Simulation summary

With HSE06, we obtain for FeSn$_{2}$TaO$_{8}$ in Immm, no. 71 (remark: not the ground state) a formation energy from the elements of -2.03 eV/atom.
With HSE06+D3(BJ), we obtain for molybdenum diselenide in P2$_{1}$/m, no. 11 (remark: doubtful: it includes the strain energy of another functional's geometry) a formation energy from the elements of -0.59 eV/atom. In the lab, MoSe2 (P63/mmc) shows a formation enthalpy of -234.2 kJ/mol (powder, 298.15 K, fluorine-combustion calorimetry).
Calculations on Y$_{4}$Ti$_{3}$O$_{12}$ in R$\bar{3}$, no. 148 with TM yield a formation energy from the elements of -3.47 eV/atom.
With LAK, we obtain for Co$_{2}$Sn in P6$_{3}$/mmc, no. 194 (remark: doubtful: it includes the strain energy of another functional's geometry) a formation energy from the elements of 0.45 eV/atom.
With GGA-PBEsol, we obtain for Sc4SbTe3 in P2/c a formation energy from the elements of -1.13 eV/atom.
Calculations on Sr2HfMoO6 in Fm-3m with r²SCAN (remark: doubtful: a missing or small moment may come from starting with too little spin, or none) yield a formation energy from the elements of -3.13 eV/atom.
Calculations on NbSb in P2$_{1}$3, no. 198 with TM yield a formation energy from the elements of -0.39 eV/atom.
With r²SCAN, we obtain for Cs$_{3}$Rb$_{2}$CuBiSb in R3m, no. 160 a formation energy from the elements of -0.47 eV/atom.
With GGA-PBEsol, we obtain for In$_{2}$Ga$_{3}$Al$_{2}$P$_{7}$ in R3m, no. 160 a formation energy from the elements of -0.37 eV/atom.
With MACE-MPA-0 (machine-learned potential), we obtain for ZrW2CrC4 in R3m a formation energy from the elements of -0.09 eV/atom.
With GGA-PBEsol, we obtain for Y$_{2}$Co$_{2}$CAl$_{2}$ in C2/m, no. 12 a formation energy from the elements of -0.49 eV/atom.
Calculations on C$_{6}$H$_{14}$N$_{4}$O$_{4}$Se$_{2}$ in P$\bar{1}$, no. 2 with SevenNet-l3i5+D3(BJ) (machine-learned potential) (remark: doubtful: it relaxed to a cell whose proportions differ from the given one's by over 8%) yield a formation energy from the elements of -0.40 eV/atom.
Calculations on GdSnO in P4/nmm, no. 129 with HSE06 (remark: doubtful: it includes the strain energy of another functional's geometry) yield a formation energy from the elements of -2.20 eV/atom.
Calculations on Pb4SSe3 in P4/mmm with GGA-PBEsol yield a formation energy from the elements of -0.53 eV/atom.
With GGA-PBEsol, we obtain for PdNi$_{3}$Ge$_{2}$ in P3m1, no. 156 a formation energy from the elements of -0.33 eV/atom.
With GGA-PBEsol, we obtain for IrAsTe in Pmn21 a formation energy from the elements of -0.42 eV/atom.
Calculations on Cr4AlGa in P4/nmm with r²SCAN (remark: doubtful: a missing or small moment may come from starting with too little spin, or none) yield a formation energy from the elements of 0.08 eV/atom.
With LAK, we obtain for Pt$_{6}$InGe in Fmmm, no. 69 (remark: doubtful: it includes the strain energy of another functional's geometry) a formation energy from the elements of -0.15 eV/atom.
With HSE06, we obtain for ZnH12TeO9 in R3 a formation energy from the elements of -1.11 eV/atom.
With r²SCAN, we obtain for Zr$_{3}$NbSe$_{8}$ in P$\bar{6}$m2, no. 187 (remark: doubtful: it includes the strain energy of another functional's geometry) a formation energy from the elements of -1.28 eV/atom.
Calculations on PtNb2S6 in P-1 (P-1 order) with BEEF-vdW (remark: doubtful: it includes the strain energy of another functional's geometry) yield a formation energy from the elements of -0.76 eV/atom.
With vdW-DF, we obtain for Sc$_{3}$RhCu$_{2}$Al$_{3}$ in P$\bar{6}$2m, no. 189 (remark: doubtful: it includes the strain energy of another functional's geometry) a formation energy from the elements of -0.60 eV/atom.
Calculations on Pb6GeSi5 in P3m1 with SOGGA yield a formation energy from the elements of 0.43 eV/atom.
With r²SCAN, we obtain for ordered Sn$_{0.5}$Ge$_{0.25}$Si$_{0.25}$ in I$\bar{4}$2d, no. 122 a formation energy from the elements of 0.09 eV/atom.